DFT results

At the DFT (r2SCAN) level, trigonal V2WCN2 (P3m1) shows a basal-plane resistivity scaling figure of merit (ρ0λ) of 29.18 10⁻¹⁶ Ω m², a c-axis resistivity scaling figure of merit (ρ0λ) of 94.93 10⁻¹⁶ Ω m², a Poisson's ratio νH in the Hill approximation of 0.202, a polycrystalline longitudinal sound velocity of 8.547 km/s, a transverse wave speed cT in a polycrystalline solid of 5.223 km/s and an elastic Debye temperature θD of 818.3 K. According to DFT (LDA), trigonal In2AlAs3 (P-3m1) has an enthalpy of formation of -0.1 eV atom⁻¹. According to PBE0@PBE, antifluorite dipotassium selenide (at 3 GPa) has a calculated lowest direct bandgap of 4.378 eV. At the TASK level, B1 common salt shows an electron effective mass of 0.45 m_0. Measurements on AlSb (F-43m) find a hole mobility of 450 cm²/(V s) (8.9e+14 carriers per cm³, 295 K, Hall mobility, room-temperature Hall measurement). Measurements on AlSb (cubic, F-43m) at ambient pressure find an electron mobility of 200 cm²/(V s) (300 K). At the PBEsol on HSE06 bands with spin–orbit coupling level, AlSb (F-43m) (at 8 GPa) shows a mean mobility of electrons over crystal directions at 300 K of 420.8 cm²/(V s) and a μh (300 K, directional average) of 539.8 cm²/(V s). At the DFT-PBEsol level, tetragonal MgHgS2 (P-4m2) shows an a-axis length of 4.113 Å, a c-axis length of 5.653 Å, a calculated density of 5.018 g/cm3, a mean nearest-neighbour distance of 2.472 Å, a shortest bond length from Hg to its first coordination sphere of 2.545 Å and a maximum first-shell Hg–neighbour separation r_max of 2.545 Å. According to DFT-PBE, TiTaNb2 (P4mm) (on the lattice of TiTaW2) has a density of states within about 0.2 eV of the Fermi energy of 1.554 states/eV per atom and a mean magnitude of the group velocity on the Fermi surface of 4.031 10⁵ m/s. At the vdW-DF-C09 level, Al2NP (R3m) (-2.4% biaxial strain in the (0001) plane) shows a ΔE vs. the undeformed cell of 11.58 meV atom⁻¹ and an average in-plane normal stress (+ tensile, − compressive) of -5.415 GPa. According to DFT-PBEsol, hexagonal Ni3SnIn2 (P-6m2) has a V/N of 17 Å3/atom. When LiCl (Fm-3m) is measured, the bulk modulus is 29.8 GPa (rocksalt, 293 K). According to DFT (LDA), rock-salt lithium chloride has a bulk elastic modulus of 41 GPa. At the PBE+SOC level, body-centered cubic metallic silver shows a density of states within about 0.2 eV of the Fermi energy of 0.281 states/eV per atom and a mean magnitude of the group velocity on the Fermi surface of 13.78 10⁵ m/s. According to PET-OMAD-S (machine-learned potential), ThCr2Si2-type ScCo2Si2 (remark: without LO-TO splitting) has an ω_max(Γ) of 493 cm-1. In experiments on unstrained CdTe (F-43m), the band gap is 1.5 eV (bulk). At the WC level, zinc-blende CdTe (F-43m) (-2.4% biaxial strain in the (001) plane) shows a calculated lowest direct bandgap of 0.586 eV. According to DFT (r2SCAN), trigonal Ti2VCN2 (P3m1) has an a-axis length of 2.982 Å, a c-axis length of 7.280 Å, a calculated density of 5.530 g/cm3 and a mean nearest-neighbour distance of 2.084 Å. According to PET-OMAD-S (machine-learned potential), LiScAl6 (Fm-3m) has an enthalpy of formation of -0.3 eV atom⁻¹. As measured, NaMgAs (P4/nmm) has a volume of 23.26 Å³/atom (diffraction). According to DFT-PBEsol, tetragonal NaMgAs (P4/nmm) has a V/N of 23 Å3/atom.